Relaxed structures from a DFT study of Bi on As's site in As2Se3 (C2/m)

They can include metastable forms and reference structures, such as a clean host or a free molecule. Learned potentials proposed many of the starting structures, and made any amorphous part.

A periodic cell (As19BiSe30), relaxed in DD-RSH-CAM:
50
Lattice="-0.8078 0 9.4708 6.8407 -9.333 0.0162 6.8407 9.333 0.0162" pbc="T T T"
Se 5.007 -5.605 0.288
Se 4.993 -1.86 0.326
Se 11.876 0.003 0.31
Se 4.994 1.869 0.324
Se 5.009 5.614 0.287
As 9.536 -3.719 1.319
As 9.598 0.006 1.334
As 9.533 3.729 1.317
As 2.684 -1.86 1.376
As 2.681 1.87 1.371
Se 7.052 -7.272 2.68
Se 7.11 -3.645 2.687
Se 7.129 0.002 2.717
Se 7.106 3.651 2.685
Se 7.049 7.278 2.68
Se 3.529 0.002 3.135
Se 3.434 -3.751 3.202
Se 10.33 -1.86 3.219
Se 10.328 1.866 3.217
Se 3.439 3.756 3.203
As 8.014 -5.518 4.044
As 8.009 5.524 4.043
As 8.09 -1.836 4.083
As 8.087 1.842 4.08
Bi 1.139 0.002 4.365
As 4.817 -5.587 5.399
As 4.825 -1.867 5.397
As 11.587 0.003 5.401
As 4.826 1.873 5.397
As 4.813 5.594 5.395
Se 9.44 -3.723 6.314
Se 2.59 -1.9 6.283
Se 9.38 0.005 6.316
Se 2.59 1.905 6.283
Se 9.443 3.731 6.315
Se 5.778 -7.479 6.725
Se 5.786 -3.717 6.747
Se 5.778 0.002 6.741
Se 5.785 3.724 6.745
Se 5.777 7.487 6.723
As 3.347 -3.768 8.236
As 10.171 -1.86 8.171
As 3.321 0.002 8.221
As 10.171 1.865 8.169
As 3.349 3.771 8.235
Se 7.888 -5.565 9.205
Se 7.894 -1.845 9.197
Se 1.028 0.003 9.216
Se 7.894 1.848 9.195
Se 7.887 5.569 9.203

A periodic cell (As19BiSe30, charge -2), relaxed in DD-RSH-CAM:
50
Lattice="-0.8078 0 9.4708 6.8407 -9.333 0.0162 6.8407 9.333 0.0162" pbc="T T T"
Se 11.881 0.003 0.182
Se 5.048 -5.547 0.293
Se 5.004 -1.852 0.264
Se 5.003 1.857 0.263
Se 5.047 5.552 0.293
As 9.587 -3.683 1.276
As 9.576 0.002 1.3
As 9.587 3.688 1.279
As 2.71 -1.769 1.462
As 2.709 1.771 1.462
Se 7.115 -7.237 2.701
Se 7.118 7.242 2.7
Se 7.177 -3.619 2.829
Se 7.177 3.622 2.827
Se 7.254 0.001 2.853
Se 3.638 0.003 2.996
Se 3.508 -3.712 3.316
Se 10.487 -1.863 3.252
Se 10.485 1.866 3.256
Se 3.507 3.714 3.32
As 8.09 -5.505 4.142
As 8.092 5.509 4.141
As 8.27 -1.838 4.186
As 8.267 1.841 4.186
Bi 0.922 0.002 4.43
As 11.828 0.001 5.159
As 4.697 -5.56 5.284
As 4.699 5.559 5.282
As 4.632 -1.864 5.406
As 4.628 1.866 5.404
Se 9.369 -3.719 6.261
Se 9.366 3.725 6.264
Se 2.423 -1.892 6.352
Se 2.421 1.895 6.355
Se 9.125 0.001 6.525
Se 5.638 -7.5 6.698
Se 5.716 -3.689 6.658
Se 5.716 3.691 6.654
Se 5.641 7.505 6.698
Se 5.582 0.003 6.798
As 10.148 -1.73 7.985
As 10.144 1.734 7.985
As 3.292 0 8.196
As 3.352 -3.764 8.297
As 3.35 3.765 8.297
Se 7.877 -5.473 9.224
Se 7.878 5.475 9.228
Se 7.834 -1.845 9.341
Se 7.833 1.848 9.34
Se 0.952 0 9.356
